First-principles data

Nb2Se3 (P21/m), (010) surface, 5.2 Å film / DFT-r2SCAN / ionization potential (IP): 4.86 eV
orthorhombic MnFeB2 (Pmn2_1, no. 31) / MACE-MPA-0 (machine-learned potential) (remark: without LO-TO splitting) / top zone-centre optical mode: 710 cm⁻¹
orthorhombic PdSeS (Pca2_1, no. 29) / PET-OMAD-S (machine-learned potential) / heat of formation: -0.30 eV per atom
CaNi2As2 (I4/mmm), P substituting for As, 1 in 10 / DFT-PBE / N(E) within ~0.4 eV of EF: 0.535 states/eV per atom
monoclinic PtPdTe4 (P2_1/c, no. 14), neutral Te-on-Pt antisite defect, 24-atom supercell, referenced to the pure elements / rev-vdW-DF2 (remark: doubtful) / E_form: 2.67 eV
C15 HfZn2 (Fd-3m, no. 227), Nb substituting for Hf, 1 in every 8 substituted / DFT-r2SCAN / cell length a: 7.257 Å / average of the 16 shortest interatomic distances from the doping site: 3.019 Å / ΔV/V (per-atom volumes): -1.057 %
trigonal InGaBAs3 (11-20) surface (P3m1, no. 156), t_film = 7.8 Å / DFT-PBEsol / CBM depth below vacuum: 4.27 eV
rhombohedral CsBrF6 (R-3, no. 148) / DFT-PBEsol / cell length a: 7.983 Å / unit-cell parameter c: 8.020 Å / mass per unit volume: 3.678 g/cc / average nearest-neighbor distance: 2.046 Å / shortest interatomic distance: 1.890 Å; vs measured: a = 7.799, c = 7.963 Å (diffraction)
hexagonal ZrTaB4 (P6/mmm, no. 191), neutral interstitial O, 24-atom simulation cell / WC / N(E) within ~0.4 eV of EF: 0.208 states/eV per atom
monoclinic CoIrPdNi5Si8 (Pm, no. 6) / DFT-r2SCAN / average nearest-neighbor distance around Pd (CN = 10): 2.589 Å / average nearest-neighbor distance around Ir (CN = 10): 2.567 Å
monoclinic CrF2 (010) surface (P2_1/c, no. 14), t_film = 9.3 Å / PBE+U / ionization potential (IP): 5.40 eV
alpha-cristobalite GeO2 (P41212), (001) surface, 5.5 Å film / SevenNet-l3i5+D3(BJ) (machine-learned potential) / surface energy: 1.58 J/m^2
fluorite-type CoSi2, neutral Co self-interstitial, cobalt-rich, 24 atoms/cell / DFT-r2SCAN / E_form: -0.12 eV
monoclinic MoReSe4 (Cm, no. 8), two-dimensional (2D) nanosheet, number of layers: 1 / rev-vdW-DF2 / WF: 4.45 eV
trigonal Hf4Se4Te3S (P3m1, no. 156), two-dimensional (2D) nanosheet, 2-layer slab / optB88-vdW (remark: doubtful) / N(E) within ~0.2 eV of EF: 0.123 states/eV per atom
tetragonal CdZn2S3 (100) surface (I-4m2, no. 119), t_film = 3.9 Å / DFT-PBE / surface energy: 0.30 J/m^2
GaSe, neutral Ga vacancy in a sheet, 36-atom simulation cell / DFT-HSE06 (remark: doubtful) / WF: 6.08 eV
trigonal CdZnSSe (11-20) surface (P3m1, no. 156), t_film = 6.1 Å / DFT (LDA) / CBM depth below vacuum: 4.17 eV
monoclinic Ge4Si (001) surface (C2/m, no. 12), 8.5-Å-thick slab passivated with hydrogen / DFT-PBEsol / CBM depth below vacuum: 3.50 eV
trigonal In2AlP2As (P3m1, no. 156) / DFT-PBEsol / heat of formation: -0.28 eV per atom
rock-salt RbCl (001) surface, t_film = 16.7 Å / MS2 (remark: doubtful: it includes the strain energy of another functional's geometry) / surface energy: 0.12 J/m^2
orthorhombic Sb2Se3 (Pnma, no. 62), two-dimensional (2D) nanosheet, 2-layer slab / HSEsol / computed band-gap energy: 1.19 eV; vs measured: bulk Sb2Se3 (Pnma): band gap = 1.2 eV (300 K)
orthorhombic Al3N2As (Imm2, no. 44) / r2SCAN+SOC / N(E) within ~0.4 eV of EF: 0.114 states/eV per atom
hexagonal W2AlN (P6_3/mmc, no. 194), neutral W vacancy, 32-atom simulation cell / DFT (LDA) / N(E) within ~0.4 eV of EF: 0.562 states/eV per atom